| Crystal | Symmetry | System | Method | Remark | Result | measured |
|---|---|---|---|---|---|---|
| anatase-type SnO₂ | - | - | rigid-ion Morse (force field) | - | volume 13.2 Å³/atom | SnO2 (P42/mnm): volume = 11.91 Å³/atom (diffraction) |
| Cu₃PtNiIr | P3m1 | 2/2 SL | DFT-PBE | - | formation energy 0.05 eV/atom | - |
| NaAgCl2 | P4/nmm | 4 + 4 superlattice | DFT-PBEsol | - | electron effective mass 0.44 m_e | - |
| TiNbTaCN₂ | P1 | 2/2 SL | DFT-r2SCAN | - | formation energy -1.04 eV/atom | - |
| VS₂ | - | 2D form, parallel-stacked bilayer, S on top of S | PBE+D3(BJ) | - | lattice constant a 3.137 Å; mean distance to the nearest neighbour 2.343 Å; height between the outermost atoms 9.302 Å; spacing of the two layers' centres 6.315 Å | - |
| TaS2 | - | sheet | PET-OMat-S (machine-learned potential) | doubtful: it includes the strain energy of another functional's geometry | formation energy -1.06 eV/atom | - |
| GeBi₂Te₄ | - | 2D form | HSE06@PBE | - | calculated smallest direct gap 1.475 eV | - |
| WS2 | - | sheet, two layers, turned 180°, S over W | DFT-HSE06 | - | ionization potential 5.87 eV | - |
| Pb2CSi | P-4m2 | - | r2SCAN+D3(BJ) | - | density of states within about 0.4 eV of the Fermi level 0.212 states/eV per atom | - |
| NbTiZrN₃ | P3m1 | - | DFT-PBEsol | - | lattice constant a 3.097 Å; lattice constant c 7.598 Å; density 7.208 g/cm³; mean distance to the nearest neighbour 2.170 Å; mean distance from Nb to its 6 nearest neighbours 2.198 Å | - |
| AgBaAs | P6₃/mmc | - | DFT-r2SCAN | - | elastic constant C44 28.74 GPa; Poisson's ratio (Hill average) 0.234; longitudinal speed of sound in a polycrystal 3.833 km/s; transverse speed of sound in a polycrystal 2.260 km/s; elastic Debye temperature 246.1 K | - |
| WSTe | - | sheet | DFT (LDA) | - | formation energy -0.39 eV/atom | - |
| Ga₃PAsSb | Imm2 | - | DFT-HSE06 | - | calculated band gap 1.15 eV | - |
| CaSrN | P2/m | 1/1 SL | DFT-r2SCAN | - | volume 27.0 Å³/atom | - |
| 2H-ScCuO₂ | P6₃/mmc | - | optB88-vdW | - | electron effective mass 1.02 m_e | - |
| WTe2 | - | sheet, two layers, turned 180°, Te over a hollow | rev-vdW-DF2 | doubtful | binding energy of the two layers 0.276 J/m² | - |
| NbSeTe | - | sheet, two layers, turned 180°, Se over Te | PBE+D3(BJ) | - | calculated band gap 0.00 eV | - |
| ZnMgSrN₂ | P2/c | 2/2 SL | DFT-PBE | - | density 4.807 g/cm³; mean distance to the nearest neighbour 2.256 Å; lattice constant a 6.337 Å; lattice constant b 7.192 Å; lattice constant c 6.226 Å; β of the conventional cell 90.13 ° | - |
| GaInSeTe | - | 2D form, 180°-twisted bilayer with Se in the hollow position | PET-OMAD-S+D3(BJ) (machine-learned potential) | - | binding energy of the two layers 0.516 J/m² | - |
| Nb₂VTaAs₂P₂ | Pmm2 | 1/1 SL | DFT-PBEsol | - | mean distance from V to its 6 nearest neighbours 2.475 Å | - |
| low-cristobalite GaPO₄ | - | - | DFT-PBE | - | calculated band gap 4.84 eV | GaPO4 (P3121): band gap = 7.1 eV |
| WMoGe₂Si₂ | Aem2 | 2/2 SL | DFT-PBEsol | - | density 9.443 g/cm³; mean distance to the nearest neighbour 2.620 Å; lattice constant a 9.195 Å; lattice constant b 4.598 Å; lattice constant c 8.007 Å; mean distance from Mo to its 10 nearest neighbours 2.654 Å | - |
| InSe | - | 2D form, 180°-twisted bilayer with Se in the hollow position | PBE+D3(BJ) | - | electron affinity 4.60 eV | - |
| GaTe | - | 2D form, parallel-stacked bilayer, Te on top of Te | PBE0@PBE | - | calculated band gap 2.33 eV | - |